Calculated properties

Mn5In (Cmmm), -1% uniaxial strain along [010] / GGA-PBEsol / lattice parameter a: 3.846 Å / unit-cell parameter b: 9.978 Å / unit cell dimension c: 3.836 Å / crystallographic density Dx: 8.788 g/cc / mean nearest-neighbour distance: 2.413 Å / shortest Mn nearest-neighbour distance: 2.277 Å
SrCa2MoN4 (Pmn2_1) / HSE06 hybrid DFT / lattice parameter a: 7.762 Å / unit-cell parameter b: 6.486 Å / unit cell dimension c: 5.545 Å / crystallographic density Dx: 3.804 g/cc / mean nearest-neighbour distance: 2.031 Å / shortest Sr nearest-neighbour distance: 2.421 Å
C7BrF4N (Pna21), at 1 GPa / HSE06+D3 / lattice parameter a: 14.26 Å / unit-cell parameter b: 8.138 Å / unit cell dimension c: 6.037 Å / crystallographic density Dx: 2.409 g/cc / mean nearest-neighbour distance: 1.351 Å / shortest Br nearest-neighbour distance: 1.852 Å [experiment: C7BrF4N (Pna21): a = 14.674, b = 8.28, c = 6.137 Å (180 K, X-ray diffraction, on the paper's own axes)]
Fe2NiSn3 (Cmmm) / r2SCAN meta-GGA / lattice parameter a: 5.201 Å / unit-cell parameter b: 9.387 Å / unit cell dimension c: 4.444 Å / crystallographic density Dx: 8.060 g/cc / mean nearest-neighbour distance: 2.633 Å
HfAgF6 (Fm-3m) / r2SCAN meta-GGA / lattice parameter a: 8.366 Å / crystallographic density Dx: 4.542 g/cc / mean nearest-neighbour distance: 2.012 Å
L10 CoPt (P4/mmm) / GGA-PBEsol / lattice parameter a: 2.656 Å / unit cell dimension c: 3.662 Å / crystallographic density Dx: 16.33 g/cc / mean nearest-neighbour distance: 2.623 Å / shortest Pt nearest-neighbour distance: 2.623 Å / first-shell Pt bond distance (max.): 2.656 Å [experiment: a = 2.691, c = 3.684 Å (diffraction); CoPt (phase not stated): density 15.7 g/cm³ (X-ray density)]
Mg2LaTaO6 (R-3), at 7.5 GPa / r2SCAN meta-GGA / lattice parameter a: 5.498 Å / unit cell dimension c: 14.10 Å / crystallographic density Dx: 6.266 g/cc / mean nearest-neighbour distance: 2.017 Å / shortest La nearest-neighbour distance: 2.381 Å / first-shell La bond distance (max.): 2.381 Å
Sc3Sb2Te (P6_3/mmc), +1% uniaxial strain along [1-100] / r2SCAN meta-GGA / lattice parameter a: 4.203 Å / unit cell dimension c: 20.32 Å / crystallographic density Dx: 5.440 g/cc / mean nearest-neighbour distance: 2.917 Å / shortest Te nearest-neighbour distance: 3.030 Å / first-shell Te bond distance (max.): 3.042 Å
C6H4Br2O2Se (Pc), at 0.5 GPa / r²SCAN+D3(BJ) / lattice parameter a: 3.936 Å / unit-cell parameter b: 11.01 Å / unit cell dimension c: 9.666 Å / crystallographic density Dx: 2.894 g/cc / mean nearest-neighbour distance: 1.351 Å / shortest O nearest-neighbour distance: 1.353 Å [experiment: C6H4Br2O2Se (Pc): a = 4.015, b = 11.236 Å (120 K, X-ray diffraction, on the paper's own axes)]
In2Ga3As3Sb2 (R3m) / r2SCAN meta-GGA / lattice parameter a: 4.265 Å / unit cell dimension c: 52.48 Å / crystallographic density Dx: 5.466 g/cc / mean nearest-neighbour distance: 2.561 Å / shortest Sb nearest-neighbour distance: 2.632 Å / first-shell Sb bond distance (max.): 2.803 Å
Ta2TiO6 (C2/m), C2/m order with 67% unlike pairs / r2SCAN meta-GGA / lattice parameter a: 9.094 Å / unit-cell parameter b: 6.775 Å / unit cell dimension c: 7.402 Å / crystallographic density Dx: 8.053 g/cc / mean nearest-neighbour distance: 1.989 Å / conventional unit-cell parameter β: 113.8 deg
Mn3Co2PtNi2 (Fmm2), +2.4% biaxial strain in the (001) plane / GGA-PBEsol (remark: doubtful) / lattice parameter a: 7.219 Å / unit-cell parameter b: 7.294 Å / unit cell dimension c: 7.136 Å / crystallographic density Dx: 10.52 g/cc / mean nearest-neighbour distance: 2.487 Å / shortest Pt nearest-neighbour distance: 2.528 Å
In2GaAlSb2As2 (Cm), -1.6% uniaxial strain along [001] / r2SCAN meta-GGA / lattice parameter a: 14.42 Å / unit-cell parameter b: 4.352 Å / unit cell dimension c: 7.372 Å / crystallographic density Dx: 5.253 g/cc / mean nearest-neighbour distance: 2.557 Å / shortest Al nearest-neighbour distance: 2.451 Å
FeIr3Ga2 (P4/mmm) / GGA-PBEsol / lattice parameter a: 2.996 Å / unit cell dimension c: 9.042 Å / crystallographic density Dx: 15.80 g/cc / mean nearest-neighbour distance: 2.589 Å / shortest Ir nearest-neighbour distance: 2.577 Å / first-shell Ir bond distance (max.): 2.619 Å
W3ZrS6Te2 (Imm2), +2% uniaxial strain along [001] / r²SCAN+D3(BJ) / lattice parameter a: 3.323 Å / unit-cell parameter b: 25.86 Å / unit cell dimension c: 5.923 Å / crystallographic density Dx: 7.114 g/cc / mean nearest-neighbour distance: 2.482 Å / shortest Te nearest-neighbour distance: 2.728 Å
VSe2 (vanadium diselenide) (P-3m1), spins alternating (0001) planes / rev-vdW-DF2 / lattice parameter a: 3.325 Å / unit cell dimension c: 6.152 Å / crystallographic density Dx: 5.887 g/cc / mean nearest-neighbour distance: 2.482 Å [experiment: VSe2 (CdI2 type, P-3m1): a = 3.348, c = 6.122 Å]